DFT results

crystal, symmetry, system, functional, remark, result, observed
orthorhombic Ag4 Hf1 Nb1 Sc2, Pmm2, -, PET-OMat-S (machine-learned potential), -, bulk modulus 96 GPa, -
TiNb4VN6, Pmm2, at 4 GPa, PBEsol, -, density of states within about 0.4 eV of the Fermi level 0.520 states/eV per atom, -
cubic Cl6 K1 Rb1 Ti1, F-43m, -0.5% uniaxial deformation along [001], PBEsol, -, density 2.720 g/cm³; mean distance to the nearest neighbour 2.585 Å; shortest distance from Ti to its first shell of neighbours 2.333 Å; longest distance from Ti to its first shell of neighbours 2.336 Å; mean transverse strain 0.167 %, -
orthorhombic Pt1 Si2 Zr1, Pmn21, +2.4% biaxial strain parallel to (001), PBEsol, -, longest distance from Si to its first shell of neighbours 2.938 Å; strain normal to the (001) plane -2.011 %, -
SiGe, P3m1, at 4 GPa, PBEsol, without LO-TO splitting, top optical phonon 504 cm⁻¹, "Si0.5Ge0.5 (diamond-type random alloy, Fd-3m): highest zone-centre phonon 490 cm⁻¹ (film, 300 K, Raman scattering)"
Hf2SiC, P4/mmm, -, PBEsol, -, calculated band gap 0.00 eV, -
tetragonal Pb1 Te2 Zn1, P-4m2, -, PET-MAD-S 1.6 (machine-learned potential), -, volume 37.1 Å³ per atom, -
monoclinic ordered Hf0.5Zr0.5Se2, Pc, -1% biaxial strain parallel to (010), PET-OMat-S (machine-learned potential), -, volume 23.1 Å³ per atom, -
BaCaTi2O6, Pmm2, +4.5% uniaxial strain along [010], r2SCAN, -, "energy relative to the unstrained cell 16.22 meV/atom; uniaxial stress, positive in tension 9.326 GPa", -
RuNiGe4, R-3m, -, MACE-MPA-0 (machine-learned potential), -, elastic constant C44 26.20 GPa, -
tetragonal Cu2 O2 Pb1, I41/amd, -, MACE-MPA-0 (machine-learned potential), -, energy of formation -0.76 eV per atom, -
rhombohedral Be1 Pb1 S2, R-3m, -, PBEsol, -, density 6.445 g/cm³; mean distance to the nearest neighbour 2.519 Å; lattice constant a 3.590 Å; lattice constant c 19.41 Å; mean distance from the Be site to its 6 nearest neighbours 2.386 Å, -
monoclinic Nb1 O8 Ru2 Ti1, P2/m, -, PET-MAD-S 1.6 (machine-learned potential), without LO-TO splitting, top optical phonon 713 cm⁻¹, -
ZrSi5N8, I-4, -, LDA, -, energy of formation -1.29 eV per atom, -
cubic BaTiO3, Pm-3m, -, r2SCAN, -, lowest optical phonon at the zone centre (negative if imaginary) -227.2 cm⁻¹, -
Y2S3 (yttrium(III) sulfide), -, two-dimensional (2D) nanosheet, vdW-DF-cx, -, electron affinity 4.66 eV, -